Calculated properties

trigonal copper gallium scandium oxide Cu2GaScO4 (P-3m1), at the lattice parameters of Cu2GaAlO4 | DFT-LDA | calculated energy gap 1.38 eV
trigonal GeBi4Te7 (P-3m1), 2 GPa | rev-vdW-DF2 | calculated energy gap 0.33 eV; vs measured: GeBi4Te7 (layered, alternating Bi2Te3 quintuple and GeBi2Te4 septuple layers, PbBi4Te7 type, P-3m1) at ambient pressure: band gap 0.17 eV (single crystal, 23 K, ARPES)
trigonal ordered W0.5Mo0.5S0.5Se1.5 (P3m1), uniaxial strain ε = +2% along [11-20] | DFT-LDA | harmonic average of the effective mass of holes over crystal directions 0.766 m₀
orthorhombic molybdenum rhenium sulfide Mo3ReS8 (Imm2), +1% (010) biaxial strain | r2SCAN+D3(BJ) | near-Fermi-level density of states (DOS, window half-width ≈ 0.4 eV) 0.294 states/eV per atom | strain energy 2.189 meV atom⁻¹ | direction-averaged in-plane stress σ_ip (positive for tension) 2.064 GPa
rhombohedral ordered Ga0.5Al1.5O3 (R3) | r²SCAN | Hill shear modulus 146.1 GPa | E_VRH 366.9 GPa | elastic stiffness c11 476.0 GPa | elastic stiffness c12 170.6 GPa | elastic stiffness c13 124.7 GPa
cubic mercury chromium sulfide HgCr2S4 (Fd-3m), uniaxial strain ε = -3% along [001] | r2SCAN+rVV10 | calculated energy gap 0.16 eV; vs measured: unstrained HgCr2S4 (spinel, Fd-3m): optical gap 1.4 eV (298 K)
cubic intermetallic Pt2CuZn (Fm-3m) | GGA-PBEsol | average electron speed at the Fermi level 9.709 10⁵ m/s
trigonal ordered Cd0.5Hg0.5Te (P3m1), 2 GPa | DFT-LDA | volume change -3.854 %
trigonal ordered Cd0.5Zn0.5S (P3m1), -2.4% (10-10) biaxial strain | revPBE | average electron effective mass 0.16 m₀
orthorhombic MgSiN2 (Pna21), on the lattice of MnSiN2 | r²SCAN | average electron effective mass 0.36 m₀
anti-rutile Ti2N, -0.8% (001) biaxial strain | r²SCAN | near-Fermi-level density of states (DOS, window half-width ≈ 0.2 eV) 0.455 states/eV per atom | strain energy 2.523 meV atom⁻¹ | direction-averaged in-plane stress σ_ip (positive for tension) -3.898 GPa
orthorhombic intermetallic AgAl (Pmmn) | PET-MAD-S 1.6 (machine-learned potential) (remark: without LO-TO splitting) | highest Γ-point phonon frequency 275 cm⁻¹